1. V3N (space group P6322), on the lattice of W3N: r²SCAN density of states within about 0.2 eV of the Fermi energy 0.999 states/eV per atom
2. AgAlO₅S (space group C2/c): MACE-MPA-0 (machine-learned potential) bulk modulus B_0 75 GPa
3. HfSeTe (space group C2/m), -0.75% biaxial strain parallel to (100): r²SCAN+D3(BJ) volume per atom 28 Å^3/atom
4. CuPdAg4 (space group C2/m): PET-MAD-S 1.6 (machine-learned potential) frequency of the lowest Γ-point optical mode (negative values denote imaginary frequencies) 80.38 cm⁻¹
5. AlAsB₂P₂ (space group Imm2), at p = 2.5 GPa: rSCAN volume per atom 15 Å^3/atom
6. AsAuMg (space group P6₃mc): PET-MAD-S 1.6 (machine-learned potential) bulk modulus B_0 77 GPa
7. ordered Mg₀.₅Zn₀.₅O (space group C2/m), -3% uniaxial deformation along [010]: HSEsol computed minimum vertical band gap 4.229 eV; vs measured: Mg0.5Zn0.5O (alloy, P63mc): band gap = 4.5 eV (film)
8. Hf2MoNi (space group P4/mmm): PBEsol Debye temperature from elastic constants 287.4 K